Calculated properties

Ba2LuBiO6 (C2/m) was studied in SCAN, where its volume per atom equals 15.5 A^3/atom.
ordered Ga0.75Al0.25P0.5As0.5 (Fmm2) was studied in HSE, where its calculated direct band gap equals 2.106 eV.
Fe2AlB2 MAB phase ([100] axis strained by +3.6%, remaining dimensions unchanged) was studied in r²SCAN, where its mean nearest-neighbour distance equals 2.018 Å, its shortest bond length from B to its first coordination sphere equals 1.772 Å and its longest B–neighbour distance in the first coordination sphere equals 1.772 Å.
Within MS1, C5H5NO (P41212) (at 4 GPa) is found to have a hole effective mass (harmonic mean over directions) of 2.793 m_0.
In3PAs2 (Imm2) (ε_biax = -0.8% in the (001) plane) was studied in PET-OMAD-S+D3(BJ) (machine-learned potential), where its volume per atom equals 26.3 A^3/atom.
CdCN2 (I-42d) was studied in r²SCAN, where its conduction-band effective mass equals 0.77 m_0.
In the lab, BaO (phase not stated) shows a band gap of 3.98 eV (2 K, direct, at X). Within DD-PBE0, B8 BaO is found to have a calculated Eg of 4.28 eV.
Within HSE, Mg3Hg2Zn3S8 (P3m1) is found to have a calculated direct band gap of 2.051 eV.
Measurements on unstrained YCo3 (R-3m) find an ordered moment of 0.8 μB (single crystal, for Co, polarised neutron diffraction). Within GGA-PBEsol, YCo3 (R-3m) (uniaxially strained by +0.8% along [0001]) is found to have a density of states within about 0.4 eV of the Fermi energy of 1.332 states/eV per atom, a spin polarization near EF of -55.75 %, a largest atomic spin magnetic moment of 1.442 μB, an E_strain of 0.396 meV per atom and a uniaxial stress σ (positive in tension) of 1.365 GPa.
As measured, unstrained RbCrS2O8 (P-3) has a saturation moment per atom of 0.25 μB (powder, 1.8 K, magnetisation against field). Within HSE, RbCrS2O8 (P-3) (under +2.4% shear between [0001] and [1-100]) is found to have a net spin moment of 0.25 μB per atom.
Ti3CrB4 (R-3m) was studied in GGA-PBEsol, where its ΔEf equals -0.34 eV per atom.
As measured, KMnSb (P4/nmm) has a = 4.648 Å (295 K, neutron powder diffraction). KMnSb (P4/nmm) was studied in GGA-PBEsol, where its density ρ equals 4.325 g/cm^3, its mean nearest-neighbour distance equals 2.957 Å, its a-axis lattice constant equals 4.500 Å, its c lattice constant equals 8.184 Å and its mean K-site bond distance (CN = 18) equals 3.926 Å.
Within HISS, Ti3SbO2 (P-3m1) is found to have a volume per atom of 12.5 A^3/atom.
Within r²SCAN, In5AlP5As (P3m1) is found to have a hole effective mass (harmonic mean over directions) of 0.230 m_0.
GeCl2F2 (Fdd2) was studied in r²SCAN+D3(BJ), where its ΔEf equals -1.81 eV per atom.
Within DD-RSH-CAM, GeCl2Br2 (C2/c) is found to have a calculated direct band gap of 7.037 eV.
Zr3Co2Ga3 (P-62m) (+2.25% shear strain between [1-100] and [0001]) was studied in optPBE-vdW, where its density of states within about 0.2 eV of the Fermi energy equals 0.580 states/eV per atom.
ZrTl6 (Fm-3m) was studied in HSE, where its bulk modulus equals 46 GPa.
Within r²SCAN, Y2FeAu (P4/mmm) (ε_biax = -0.75% in the (001) plane) (remark: doubtful) is found to have a density of states within about 0.2 eV of the Fermi energy of 0.871 states/eV per atom, a spin polarization near EF of -24.97 %, a largest atomic spin magnetic moment of 2.647 μB, an E_strain of 1.087 meV per atom and an avg. in-plane stress (+ = tension) of -1.024 GPa.
Within r²SCAN+rVV10, C5H8F4N2O (C2/c) (ε_biax = -0.75% in the (001) plane) is found to have an E_strain of 0.080 meV per atom and an avg. in-plane stress (+ = tension) of -0.231 GPa.
Within r²SCAN, RuTi2O6 (P312) is found to have a density ρ of 5.228 g/cm^3, a mean nearest-neighbour distance of 1.969 Å, an a-axis lattice constant of 4.928 Å, a c lattice constant of 4.422 Å and a mean Ru-site bond distance (CN = 6) of 1.985 Å.
Co2Ni3Pt3Al4 (Pm) (pressure: 10 GPa) was studied in r²SCAN, where its density of states within about 0.4 eV of the Fermi energy equals 0.575 states/eV per atom, its spin polarization near EF equals -29.32 % and its largest atomic spin magnetic moment equals 1.711 μB.
Mn12Si5 (R32) was studied in r²SCAN (remark: doubtful), where its calculated Eg equals 0.00 eV.
Y3Pd2Mg (P4/mmm) was studied in GGA-PBEsol, where its density of states within about 0.2 eV of the Fermi energy equals 0.701 states/eV per atom.
CrAu6In (P4/mmm) (ferromagnetic (001) planes stacked antiferromagnetically) was studied in GGA-PBEsol, where its volume per atom equals 17.2 A^3/atom.
As measured, Y2Ge2O7 (P43212) has a volume of 13.01 Å³/atom (295 K, diffraction). Y2Ge2O7 (C2/c) was studied in LDA, where its volume per atom equals 13.3 A^3/atom.
Within HSE, BaCa2Zn2MgCd (R3m) is found to have a ΔEf of -0.13 eV per atom.
LiAgAlInS4 (I-4) (under +0.75% shear between [001] and [100]) was studied in GGA-PBEsol, where its E_strain equals 0.099 meV per atom and its τ_shear equals 0.197 GPa.
K5HBr4 (R-3m) was studied in PET-MAD-S 1.6 (machine-learned potential), where its volume per atom equals 33.6 A^3/atom.
Within MACE-MPA-0 (machine-learned potential), La2Nb2O7 (C2/m) is found to have a volume per atom of 18.2 A^3/atom.
Within rev-vdW-DF2, Sn4SiC3 (P-6m2) is found to have a volume per atom of 20.4 A^3/atom.
TaRh6Ga (P4/mmm) was studied in r²SCAN, where its density of states within about 0.2 eV of the Fermi energy equals 0.661 states/eV per atom.